r2SCAN run on Sm2NiP2 in P63/mmc (remark: 4f moments left out) finished: magnetization M = 0.00 Bohr magnetons per atom
HSE06 run on BaSiN2 in No. 64 finished: calculated smallest direct band-gap energy E_g,dir = 4.30 eV; vs experiment: band gap 4.1 eV (powder, diffuse reflectance)
r2SCAN run on Hf2GeN in No. 194 finished: mass density = 12.15 g/cm^3, decomposition energy (negative if stable) = 119 meV/atom, E_coh = 6.59 eV atom⁻¹, electronic DOS g(E_F) = 0.32 per eV per atom
r²SCAN+rVV10 run on K2SnTe2 in No. 36 finished: energy separation to the next conduction band at the CBM = 0.30 eV, minimum splitting between the top two valence bands near the VBM = 0.00 eV, lowest hole effective mass in any crystal direction = 0.91 m₀, highest hole effective mass in any crystal direction = 2.38 m₀, absolute VBM offset between spin channels = 0.00 eV, VB1–VB2 splitting at the VBM = 0.15 eV
r²SCAN+rVV10 run on Ca5Ga2As6 in Pbam, temperature: 300, grain: 30 finished: phonon thermal conductivity κ_ph in the direction where it is highest, from the Boltzmann equation with r2SCAN at 300 K = 4.11 W/m-K, average LTC at 300 K excluding isotope scattering, from r2SCAN Boltzmann transport calculations = 2.88 W/m-K, r2SCAN BTE 4ph share of heat-carrying phonon scattering at T = 300 K = 5.4 %, mean free path above which phonons carry half of the heat at 300 K (Boltzmann transport, r²SCAN) = 25.2 nm, aa component of the lattice thermal conductivity tensor at 300 K (BTE with r2SCAN force constants) = 2.28 W/m-K, b-axis lattice thermal conductivity at 300 K from the Boltzmann transport equation with r2SCAN = 2.19 W/m-K
HSE06 run on wurtzite-stannite Cu2MgSiS4 finished: calculated smallest direct band-gap energy E_g,dir = 3.09 eV; vs experiment: band gap 3.2 eV (powder, UV/Vis/NIR diffuse reflectance)
r2SCAN run on CaRhIn4 in No. 51 finished: heat of formation = -0.52 eV atom⁻¹
r²SCANh run on BaCaTi2O6 in No. 123 finished: high-frequency relative permittivity = 5.39, minimum optical phonon frequency at q = 0 = -152 1/cm, maximum zone-center phonon frequency with LO-TO splitting = 875 1/cm
r2SCAN run on (010) Zr6ZnIn5 surface in No. 65 finished: E_surf = 1.32 J m-2
HSE06 run on Cu2ZnSiTe4 in No. 82 finished: V/N = 26.9 A^3/atom
r2SCAN run on (210) Zr2Co2In surface in No. 127 finished: E_surf = 1.95 J m-2
r2SCAN run on KAlMo2O8 in P-3m1, (10-12) surface finished: E_surf = 0.33 J m-2
Boltzmann equation in r²SCAN+rVV10 run on Al2TeSe2 in No. 109 finished: Wigner coherence term as a fraction of the total lattice thermal conductivity at 300 K (r2SCAN, Boltzmann transport) = 1.98 %, anisotropy factor κ_lat(max)/κ_lat(min) at T = 300 K from the BTE with the r2SCAN meta-GGA = 1.08, κ_lat along the lowest-conductivity axis (T = 300 K, BTE, r²SCAN) = 3.68 W/m-K, average frequency-normalised phonon linewidth at 300 K (Boltzmann transport, r2SCAN) = 1.09 %, direction-averaged lattice contribution to the thermal conductivity at 300 K from Boltzmann transport theory at the r2SCAN level = 3.78 W/m-K
r2SCAN run on Bi4O5Cl2 in No. 14 finished: r2SCAN-calculated ε_inf = 4.58
HSE06 with independent particles, at long wavelengths run on MgZn3Te4 in I-42m finished: long-wavelength birefringence in the independent-particle approximation with HSE06 bands = 0.002, zero-frequency refractive index n(0) from HSE06 bands in the IPA = 2.54
r²SCAN with the coupling to phonons run on ZrTiN2 in No. 166 finished: Sommerfeld constant from r2SCAN with any spin-orbit coupling correction included = 6.63 mJ/(mol K²)